DFT results

Within r²SCAN, tetragonal Pd₄P [I422, no. 97] is found to have a cell volume per atom of 15.0 Å³/atom. monoclinic Ni₅Al₃Si₇ [C2, no. 5] was studied in BEEF-vdW, where its cell volume per atom equals 13.8 Å³/atom. Within r²SCAN, orthorhombic Ba₂VN₃ [Cmce, no. 64] is found to have a cell volume per atom of 18.4 Å³/atom. Within GGA-PBE, KNi4H2Se2 [Cmmm] is found to have a cell volume per atom of 14.0 Å³/atom. tetragonal cadmium dichloride (CdCl₂) [I-42d, no. 122] was studied in r²SCAN+rVV10, where its cell volume per atom equals 28.1 Å³/atom. As measured, CdCl2 (R-3m) has a volume of 24.94 Å³/atom (diffraction). Bi3Rh3W5O24 [P1] was studied in r²SCAN, where its cell volume per atom equals 12.7 Å³/atom. monoclinic Li₇Mg₄Rh₁₁Ga₂₂ [C2/m, no. 12] was studied in BEEF-vdW, where its cell volume per atom equals 14.9 Å³/atom. Within HSE, monoclinic LaGaBr₆ [P2, no. 3] is found to have a cell volume per atom of 37.3 Å³/atom. Within r²SCAN, tetragonal YOsSi [P4/nmm, no. 129] is found to have a cell volume per atom of 19.4 Å³/atom. Within r²SCAN, B11 TiAu [P4/nmm] is found to have a cell volume per atom of 16.8 Å³/atom. When TiAu (Pm-3m) is measured, the volume is 17.23 Å³/atom (diffraction). cubic Ni₂MnAl [Fm-3m, no. 225] was studied in r²SCAN, where its cell volume per atom equals 12.0 Å³/atom. Within r²SCAN, tetragonal Pb₂LaF₇ [I4, no. 79] is found to have a cell volume per atom of 15.7 Å³/atom. Within r²SCAN, monoclinic Ni₄Sb [C2/c, no. 15] is found to have a cell volume per atom of 12.1 Å³/atom. ThOS [P4/nmm] was studied in HSE, where its cell volume per atom equals 17.6 Å³/atom. In the lab, ThOS (P4/nmm) shows a volume of 17.62 Å³/atom (100 K, diffraction). trigonal CaBiHgO₃ [P-3m1, no. 164] was studied in r²SCAN+rVV10, where its cell volume per atom equals 17.3 Å³/atom. Within r²SCAN, monoclinic K₂BeO₂ [P2₁/c, no. 14] is found to have a cell volume per atom of 15.8 Å³/atom. nickeline (nickel monoarsenide) [P6₃/mmc, no. 194] was studied in r²SCAN, where its cell volume per atom equals 14.1 Å³/atom. In experiments on it, the volume is 14.07 Å³/atom (diffraction). monoclinic RbBaBiF₆ [Cm, no. 8] was studied in r²SCAN, where its cell volume per atom equals 18.6 Å³/atom. Within GGA-PBEsol, tetragonal Mo₂AlB₂ [P4/mbm, no. 127] is found to have a cell volume per atom of 10.7 Å³/atom. rhombohedral barium carbodiimide (BaCN₂) [R-3m, no. 166] was studied in r²SCAN+rVV10, where its cell volume per atom equals 20.2 Å³/atom. Within r²SCAN, ScNiSn [F-43m] is found to have a cell volume per atom of 19.2 Å³/atom. Experimentally, ScNiSn (Pnma) has a volume of 18.03 Å³/atom (diffraction). TaNiAs [Pnma] was studied in r²SCAN, where its cell volume per atom equals 14.0 Å³/atom. trigonal CsIrPtGe₃ [P3m1, no. 156] (spin-unpolarized) was studied in r²SCAN+rVV10, where its cell volume per atom equals 22.6 Å³/atom. Within r²SCAN, rhombohedral Er₄Pt₃ [R-3m, no. 166] is found to have a cell volume per atom of 22.7 Å³/atom. orthorhombic ZrGa₂ [Cmcm, no. 63] was studied in r²SCAN, where its cell volume per atom equals 18.2 Å³/atom. Measurements on ZrGa2 (Cmmm) find a volume of 17.69 Å³/atom (diffraction). tetragonal KCu₄S₃ [P4/mmm, no. 123] was studied in GGA-PBE, where its cell volume per atom equals 17.8 Å³/atom. Within HSE06+D3, Zn2HfTiN4 [Pm] is found to have a cell volume per atom of 11.1 Å³/atom. tetragonal Th₂Sb [I4/mmm, no. 139] was studied in GGA-PBE, where its cell volume per atom equals 30.7 Å³/atom. tetragonal LaRh₂P₂ [P4/nmm, no. 129] was studied in r²SCAN, where its cell volume per atom equals 16.9 Å³/atom. orthorhombic NaB₂AsO₆ [Pna2₁, no. 33] was studied in r²SCAN, where its cell volume per atom equals 13.5 Å³/atom. Within r²SCAN, NpAu2 [P6/mmm] is found to have a cell volume per atom of 22.5 Å³/atom. rhombohedral SrMnF₆ [R-3m, no. 166] was studied in r²SCAN, where its cell volume per atom equals 12.4 Å³/atom.